Computed values

| compound | space group | case | method | remark | result | expt. |
|---|---|---|---|---|---|---|
| monoclinic InBiSb4Te9 | Cm | atomically thin sheet, 2 layers | PBEsol+D3(BJ) | doubtful | ionization potential 4.77 eV | - |
| trigonal ordered GaTe0.25Se0.75 | P3m1 | Bi_Te defect, 1 in 4 | PBE+D3(BJ) | - | lattice parameter a 3.836 Å; lattice constant c 16.20 Å; mean dopant–neighbour distance over the 3 closest atoms 2.740 Å; ΔV/V (per-atom volumes) -0.197 % | - |
| B1 TiC | - | - | LDA (VWN) | - | D(E) averaged from about 0.2 eV below to about 0.2 eV above E_F 0.155 states/eV per atom; average v_F 5.506 10⁵ m/s | - |
| cubic Ag | Fm-3m | V_Ag^{0} defect, 27-atom cell | SCC-DFTB (tight binding) | - | D(E) averaged from about 0.4 eV below to about 0.4 eV above E_F 0.331 states/eV per atom | - |
| NbVO5 | Cm | (010) surface, 5.6 Å film | hybrid DFT (HSE06) | - | electron affinity χ 4.46 eV | - |
| orthorhombic BO2N | Pmm2 | atomically thin sheet, 2 layers | SevenNet-0+D3(BJ) (machine-learned potential) | - | cleaving energy 0.03 J/m² | - |
| monoclinic Mg2CaI6 | C2/m | atomically thin sheet, 1 layer | PBE+D3(BJ) | - | ionization potential 6.41 eV | - |
| rhombohedral FeNi | R-3m | Fe_Ni^{0} defect, 32-atom cell | DFT (PBEsol) | - | mean outward displacement of first-shell atoms from the defect site 0.009 Å; largest host-atom relaxation distance 0.020 Å | - |
| orthorhombic LiC | Immm | - | DFT (PBE) | - | lattice parameter a 3.627 Å; unit-cell parameter b 4.829 Å; lattice constant c 5.367 Å | a = 3.652, b = 4.831, c = 5.434 Å (diffraction, on the paper's own axes) |
| BaAg2S2 | P-3m1 | (11-20) surface, 8.6 Å film | PBE0@PBE | - | electron affinity χ 2.28 eV | - |
| VSeS | P-6m2 | - | DFT-LDA | - | D(E) averaged from about 0.4 eV below to about 0.4 eV above E_F 0.598 states/eV per atom; spin polarization around the Fermi energy -10.57 %; highest spin magnetic moment among all atomic sites 0.823 μB | - |
| rutile TiO2(001) surface | - | 8.9 Å film | HSEsol | - | ionization potential 7.47 eV | ionisation energy = 7.57 eV (single crystal, (001) face, UPS work function plus XPS valence-band edge) |
| trigonal Zr3CN2 | P-3m1 | - | DFT (PBEsol) | - | calculated band-gap energy 0.00 eV | - |
| monoclinic Pb2Si3C5(100) surface | C2 | 15.0 Å film | HSE06@PBE | - | electron affinity χ 2.96 eV | - |
| hexagonal SnNaSb(10-10) surface | P63mc | 7.5 Å film | DFT (PBEsol) | - | surface energy per unit area 0.54 J/m² | - |
| monoclinic BiSbSTe2(010) surface | Cm | 4.2 Å film | DFT (PBEsol) | - | electron affinity χ 3.68 eV | - |
| chalcopyrite InCuTe2 | - | - | DFT (PBEsol) | - | volume 29.6 Å³/atom | volume = 29.33 Å³/atom (diffraction) |
| Ga2In3As5 | Cm | Ge substituting for In (site 3 of 3), 1 in 9 | rev-vdW-DF2 | - | calculated energy gap between occupied and unoccupied states 0.000 eV | - |
| BeGa2Ti3 | P-3m1 | - | DFT (r2SCAN) | doubtful: the cell and its end members may not have kept one structure | energy of mixing ΔE_mix (reference states: BeTi and GaTi, both in space group Pm-3m) 0.963 meV atom⁻¹ | - |
| cubic Mo2WTa(110) surface | Fm-3m | 9.0 Å film | LDA (VWN) | doubtful: it includes the strain energy of another functional's geometry | surface energy per unit area 3.31 J/m² | - |
| Fe8S4Te3Se | - | sheet | WC | doubtful | workfunction 4.88 eV | - |
| tetragonal ordered Rb1.5K0.5HF | I4/mmm | V_F^{0} defect, 32-atom cell, from the pure elements | r2SCAN+D3(BJ)-ATM | doubtful: it includes the strain energy of another functional's geometry | defect formation enthalpy ΔH_f 6.37 eV | - |
| orthorhombic ordered Hf0.5Zr0.5N(100) surface | Pmmn | 6.3 Å film | DFT (PBEsol) | - | surface energy per unit area 2.78 J/m² | - |
| monoclinic ordered Hf0.5Zr0.5O2(010) surface | P21/m | 7.2 Å film | SevenNet-l3i5 (machine-learned potential) | - | surface energy per unit area 0.89 J/m² | - |